Task: estimate the PBEsol result for BaSrCo2O6 (P4/mmm, No. 123) (initial structure: P4/mmm).
Answer: magnetic moment 0.52 Bohr magnetons per atom

Q: What does r2SCAN give for MnGa2SbO8 (Cmmm, No. 65) (at 10 gigapascals)?
A: The magnetic moment is 0.17 Bohr magnetons per atom.

Task: estimate the r2SCAN result for CrPb4S2Te3 (I4mm, No. 107).
Answer: magnetic moment 0.39 Bohr magnetons per atom

Q: What does r2SCAN give for CrPt6Cu (I4/mmm, No. 139)?
A: The magnetic moment is 0.37 Bohr magnetons per atom.

Task: estimate the PBEsol+SOC result for CuMnO2 (P-1, No. 2) (ε_[100] = +2%, uniaxial).
Answer: magnetic moment 0.00 Bohr magnetons per atom

Task: estimate the PBEsol result for IrCo6Ni5 (Cmmm).
Answer: magnetic moment 1.14 Bohr magnetons per atom

Task: estimate the EV93 result for Mn6ZnSn (Pm, No. 6) (at 8 gigapascals).
Answer: magnetic moment 0.08 Bohr magnetons per atom

Task: estimate the OFR2 result for Mn3FePt4 (P4/mmm, No. 123) (remark: not the ground state).
Answer: magnetic moment 2.10 Bohr magnetons per atom

Task: estimate the r2SCAN result for SmSeF (R-3m, No. 166).
Answer: magnetic moment 1.67 Bohr magnetons per atom

Task: estimate the PBEsol result for Ir3Co4Ni (P4mm, No. 99) (in the Ir3Co4Pt lattice).
Answer: magnetic moment 0.76 Bohr magnetons per atom

Q: What does PBEsol give for scheelite gadolinium tantalate?
A: The magnetic moment is 1.17 Bohr magnetons per atom.
Experimentally, GdTaO4 (C2/c) has a saturation moment per atom of 1.147 μB (powder, saturating magnetisation at 2 K and 9 T).

Q: What does PBEsol give for antifluorite potassium hexachlororhenate (Fm-3m, No. 225) (remark: not the ground state)?
A: The magnetic moment is 0.33 Bohr magnetons per atom.